DFT results

When Na3Li3Al2F12 [Ia-3d] is calculated with DFT-r2SCAN, the volume is 10.9 Å³/atom. Experimentally, it has a volume of 11.13 Å³/atom (diffraction). We ran DFT-r2SCAN on hexagonal AsInOSr [P6₃mc, hexagonal] and found that its volume is 23.2 Å³/atom. We ran r²SCAN+rVV10 on orthorhombic BeCuKSe₄Si [Ama2, orthorhombic] and found that its volume is 23.7 Å³/atom. We ran DFT-r2SCAN on tetragonal OOsPTb [P4/nmm, tetragonal] and found that its volume is 15.8 Å³/atom. When tetragonal Na₃₂O₁₅Pd [P4/mmm, tetragonal] is calculated with DFT-r2SCAN, the volume is 14.5 Å³/atom. We ran DFT-r2SCAN on KBiSe2 [R-3m] and found that its volume is 30.6 Å³/atom. In the lab, it shows a volume of 30.22 Å³/atom (298 K, diffraction). When orthorhombic O₂Se [Pna2₁, orthorhombic] is calculated with r²SCAN+rVV10, the volume is 14.4 Å³/atom. When O2Se (P42/mbc) is measured, the volume is 14.58 Å³/atom (139 K, diffraction). When tetragonal H₂HgSc₂ [I4/mmm, tetragonal] is calculated with DFT-r2SCAN, the volume is 13.7 Å³/atom. We ran r²SCAN+D4 on trigonal Bi₂Te [P3̄m1, trigonal] and found that its volume is 35.4 Å³/atom. When cubic Ni₃Si₇ [Im3̄m, cubic] is calculated with DFT-r2SCAN, the volume is 13.0 Å³/atom. When orthorhombic O₃TlV [Pbcm, orthorhombic] is calculated with HSE06+D3, the volume is 17.2 Å³/atom. We ran DFT-r2SCAN on triclinic BiF₄HgSn₂ [P1̄, triclinic] (no spin) and found that its volume is 22.0 Å³/atom. When orthorhombic RbSe₆Th₂ [Immm, orthorhombic] is calculated with r²SCAN+rVV10, the volume is 29.4 Å³/atom. When Rb2Tl3InCr6O24 [Cm] is calculated with r²SCAN+rVV10, the volume is 16.1 Å³/atom. When tetragonal CuZr₂ is calculated with rev-vdW-DF2, the volume is 19.1 Å³/atom. Experiment gives CuZr2 (I4/mmm) a volume of 19.33 Å³/atom (diffraction). We ran DFT-PBE on tetragonal CRuTh [P4₂/mmc, tetragonal] and found that its volume is 18.1 Å³/atom.